{"formula": "TaNbO5", "sg": "P1", "xc": "DFT-PBE", "remark": "doubtful: it includes the strain energy of another functional's geometry", "formation energy per atom [eV per atom]": -2.70}
{"formula": "monoclinic Y4Hf2TiSnO14", "sg": "C2/m, #12", "xc": "DFT (LDA)", "remark": "doubtful: it includes the strain energy of another functional's geometry", "formation energy per atom [eV per atom]": -3.68}
{"formula": "monoclinic GaAlAs2", "sg": "Cm, #8", "xc": "DFT (LDA)", "remark": "doubtful: it includes the strain energy of another functional's geometry", "formation energy per atom [eV per atom]": -0.40}
{"formula": "rock-salt thorium monoantimonide", "xc": "MACE-MPA-0 (machine-learned potential)", "formation energy per atom [eV per atom]": -0.91}
{"formula": "Hf3Fe3Pb2Ge", "sg": "P-6", "xc": "DFT-PBE", "remark": "doubtful: it includes the strain energy of another functional's geometry", "formation energy per atom [eV per atom]": -0.06}
{"formula": "hexagonal TiSSe", "sg": "P63mc, #186", "xc": "PBE+D3(BJ)", "formation energy per atom [eV per atom]": -1.13}
{"formula": "orthorhombic HfMoCo2Si2", "sg": "Pmn21, #31", "xc": "DFT (LDA)", "formation energy per atom [eV per atom]": -0.81}
{"formula": "monoclinic SnSSe", "sg": "Cm, #8", "xc": "DFT (LDA)", "remark": "doubtful: it includes the strain energy of another functional's geometry", "formation energy per atom [eV per atom]": -0.45}
{"formula": "orthorhombic Ta2AsP", "sg": "Imm2, #44", "xc": "vdW-DF-C09", "remark": "doubtful: it includes the strain energy of another functional's geometry", "formation energy per atom [eV per atom]": -0.74}
{"formula": "monoclinic TiNbGe2Si2", "sg": "C2, #5", "xc": "MACE-MPA-0 (machine-learned potential)", "formation energy per atom [eV per atom]": -0.47}
{"formula": "t-barium tetrafluorostannate", "xc": "PBE+D3(BJ)", "formation energy per atom [eV per atom]": -3.13}
{"formula": "monoclinic Mo2CoS4", "sg": "C2/m, #12", "xc": "MACE-MPA-0 (machine-learned potential)", "formation energy per atom [eV per atom]": -0.62}
{"formula": "hexagonal titanium dioxide", "sg": "P6222, #180", "xc": "DFT-PBE", "formation energy per atom [eV per atom]": -3.03, "experiment": "TiO2 (phase not stated): formation enthalpy -3.264 eV/atom (298 K)"}
{"formula": "rhombohedral Na2TaNbO6", "sg": "R3, #146", "xc": "DFT-r2SCAN", "formation energy per atom [eV per atom]": -2.82}
{"formula": "monoclinic InAl3Ga2N6", "sg": "Cm, #8", "xc": "PET-MAD-S 1.6 (machine-learned potential)", "formation energy per atom [eV per atom]": -1.04}
{"formula": "Pt3TeSe5", "sg": "R3", "xc": "PBE+D3(BJ)", "formation energy per atom [eV per atom]": -0.38}
{"formula": "thortveitite-type indium disilicate", "xc": "PW91", "formation energy per atom [eV per atom]": -2.34}
{"formula": "WMoN2", "sg": "Pmn21", "xc": "PET-OMAD-S (machine-learned potential)", "formation energy per atom [eV per atom]": -0.50}
{"formula": "cubic MgCr2Se4", "sg": "Fd-3m, #227", "xc": "MACE-MPA-0 (machine-learned potential)", "formation energy per atom [eV per atom]": -0.73}
{"formula": "monoclinic Se3S5", "sg": "Cm, #8", "xc": "PBE+D3(BJ)", "formation energy per atom [eV per atom]": 0.15}
{"formula": "monoclinic Pd3BiSbSe2", "sg": "C2/m, #12", "xc": "RPBE", "formation energy per atom [eV per atom]": -0.35}
{"formula": "hexagonal potassium antimonide", "xc": "r2SCAN+rVV10", "remark": "doubtful: it includes the strain energy of another functional's geometry", "formation energy per atom [eV per atom]": -0.55, "experiment": "formation enthalpy -188 kJ/mol (hexagonal DO18, 298 K)"}
{"formula": "monoclinic BaPbSO5", "sg": "Cm, #8", "xc": "DFT-PBE", "formation energy per atom [eV per atom]": -1.89}
{"formula": "kesterite Cu2ZnSnSe4", "sg": "I-4", "xc": "MS2", "remark": "doubtful: it includes the strain energy of another functional's geometry", "formation energy per atom [eV per atom]": -0.34, "experiment": "formation enthalpy -392 kJ/mol (calorimetry of direct synthesis from the elements)"}